Calculated properties

[Boltzmann equation in PET-OMat, on a structure that the potential relaxed and DFT didn't] Co3Ac5NbO13 in P2_1, temperature: 300: average lattice thermal conductivity at 300 K from the Boltzmann transport equation with a machine-learned potential = 1.03 W/m-K, lattice thermal conductivity along the most conductive direction at 300 K from the Boltzmann transport equation with a machine-learned potential = 1.11 W/m-K, lattice contribution to the thermal conductivity at 300 K, minimized over direction (Boltzmann equation, ML interatomic potential) = 0.94 W/m-K, anisotropy factor κ_lat(max)/κ_lat(min) at T = 300 K from the BTE with MLIP force constants = 1.19, direction-averaged LTC in the isotopically pure limit at 300 K (MLP-based phonon BTE) = 1.03 W/m-K, MLIP-BTE average phonon linewidth normalized by frequency at 300 K = 7.27 %
[r2SCAN meta-GGA] Na2IrTaO6 in P2_1/c, (102) surface: electron work function = 5.69 eV
[r²SCAN+U] MgV2O4 in I4_1/a: average volume per atom = 10.7 Å3/atom [expt.: MgV2O4 (Fd-3m): volume = 10.66 Å³/atom (diffraction)]
[r2SCAN meta-GGA] NiCo2Te4 in Fd-3m: average volume per atom = 20.9 Å3/atom
[r2SCAN meta-GGA] TaWNi2B2 in P2_1/m: net spin moment = 0.00 μB per atom
[r2SCAN meta-GGA] Mg4ScO5 in R-3m: heat of formation = -2.98 eV/atom
[r²SCAN, from the Fermi surface] As3Se2 in R-3m: mean plasma energy ħω_p from r²SCAN = 4.98 eV
[r²SCAN+rVV10] Ba5PrCoHf5O18 in R3: heat of formation = -3.46 eV/atom
[r²SCAN+rVV10] TlTaS3 in Pnma, (001) surface: ionization energy = 5.66 eV
[r²SCAN+U] Ni3Pt3Rh4Ir2O18 in P3: frequency of the lowest Γ-point optical mode = 83 cm^-1
[r2SCAN meta-GGA] scandium trialuminide in R-3m: ρ(300 K) for 8 nm × 8 nm wire (r2SCAN, SOC-corrected where applicable) = 35.6 μΩ·cm, electron Drude lifetime τD at T = 300 K from r2SCAN, with spin–orbit correction if any = 17.8 fs, phonon-limited resistivity at 77 K from the Ziman formula (r2SCAN, including any spin-orbit correction) = 1.44 μΩ·cm, r²SCAN intraband plasma frequency with spin-orbit coupling correction, if any = 4.00 eV, r2SCAN phonon-limited temperature coefficient of resistivity α at 300 K with any correction for spin-orbit coupling = 0.406 % per K, maximum-to-minimum directional resistivity ratio from r2SCAN with any spin-orbit coupling correction = 1.14
[HSE06+D3] dicalcium silicide in P6_3/mmc: net spin moment = 0.00 μB per atom